DFT (PBE) predicts that ordered AlP0.5As0.5 (R3m) has a calculated direct gap E_g,dir of 2.231 eV. DFT-LDA gives a sheet of Cu2MnBr6 (+1.5% biaxial strain in its plane) a CBM depth below vacuum of 5.87 eV. DFT (PBE) gives ordered Sn0.5Si0.5O2 (I4_1md) (+1% uniaxial deformation along [001], cell otherwise fixed) a ⟨d_NN⟩ of 1.831 Å, a minimum distance from Sn to its nearest neighbors of 2.041 Å and a longest Sn–X distance (X = first-shell neighbor) of 2.080 Å. HSE06@PBE gives ordered CsPbCl1.5Br1.5 (P4mm) a calculated band-gap energy of 2.68 eV. Experimentally, CsPbCl1.5Br1.5 (alloy, Pnma) has a band gap of 2.72 eV. rev-vdW-DF2 predicts that brucite (MgH2O2) (+2.25% shear deformation between [0001] and [1-100]) (remark: doubtful) has a softest optical mode frequency at q = 0 (negative if unstable) of 229.3 cm^-1. PW91 predicts that ordered In0.5Al0.5Bi (Amm2) has a softest optical mode frequency at q = 0 (negative if unstable) of 24.25 cm^-1. DFT (PBE) predicts that TiSiC2 (P3m1) has a softest optical mode frequency at q = 0 (negative if unstable) of 89.94 cm^-1. DFT (PBE) gives diniobium pentoxide (Nb2O5) (Pbam) a calculated band-gap energy of 2.46 eV. As measured, Nb2O5 (U3O8 type) has a band gap of 3.3 eV. SevenNet-0 (machine-learned potential) gives Al2GaP3 (P3m1) a stiffness matrix element C44 of 26.31 GPa, a Poisson's ratio (Voigt–Reuss–Hill average) of 0.335, a Vickers hardness (empirical model) of 4.473 GPa, a longitudinal acoustic velocity (polycrystalline average) of 6.447 km/s, an aggregate shear-wave velocity V_S of 3.210 km/s and a Debye temperature Θ_D from the average sound velocity of 389.6 K. PBE0 predicts that alpha-trilithium nitride ((10-10) biaxial strain, ε = +3%) has a calculated direct gap E_g,dir of 2.687 eV. DFT (PBE) predicts that ordered Mg0.5Zn0.5O (P3m1) has a calculated direct gap E_g,dir of 1.717 eV. Measurements on Mg0.5Zn0.5O (alloy, P63mc) find a band gap of 4.5 eV (film). DFT (PBE) gives ZnBa3P2O (P4/mmm) a crystallographic density D_x of 4.180 g/cm^3, a cell length a of 4.590 Å, a c of 10.47 Å and a ⟨d_NN⟩ (O site, 6-fold coordination) of 3.032 Å. PET-OMat-S (machine-learned potential) gives Ba3SeTe2 (P3m1) (P3m1 atomic arrangement with 12% mixed pairs) an E_form of -1.82 eV/atom. DFT (PBEsol) gives Co3Ti3Ge2Si (P-6) an E_form of -0.73 eV/atom. SevenNet-l3i5 (machine-learned potential) predicts that beta-AlGaO3 has a V/N of 10.4 Å³ per atom. DFT (PBEsol) gives Si2CGe (R3m) an E_form of 0.30 eV/atom. DFT (PBE) predicts that Zn4SSe2Te (P3m1) has a Hill shear modulus of 25.88 GPa, a Young's modulus E in the Hill approximation of 67.12 GPa, a stiffness matrix element C11 of 91.07 GPa, a stiffness matrix element C12 of 39.94 GPa and a stiffness matrix element C13 of 30.91 GPa. PET-MAD-S 1.6+D3(BJ) (machine-learned potential) gives InSr2SbN4 (C2/m) a Hill shear modulus of 77.72 GPa and a Young's modulus E in the Hill approximation of 196.3 GPa. DFT (PBEsol) gives Nb4MnC2S4 (P2/m) a V/N of 13.9 Å³ per atom. DFT (PBE) gives Hf5MoC4 (P-3m1) (remark: doubtful: it includes the strain energy of another functional's geometry) an E_form of -0.54 eV/atom. DFT (PBEsol) predicts that WC-type niobium(III) nitride ([1-100] axis strained uniaxially by +3%) has a mean lateral strain ε_lat of -0.631 %. DFT (r2SCAN) gives Y-123 (Cu3Ba2YO7) ([100] axis strained uniaxially by +2%) a longest Y–X distance (X = first-shell neighbor) of 2.397 Å and a mean lateral strain ε_lat of -0.679 %. rev-vdW-DF2 gives ordered W0.25Mo0.75Te2 (Pmm2) a longest Te–X distance (X = first-shell neighbor) of 2.736 Å. DFT (PBE) gives SbAlP2 (P-4m2) (remark: without LO-TO splitting) a highest Γ-point phonon frequency of 377 cm^-1.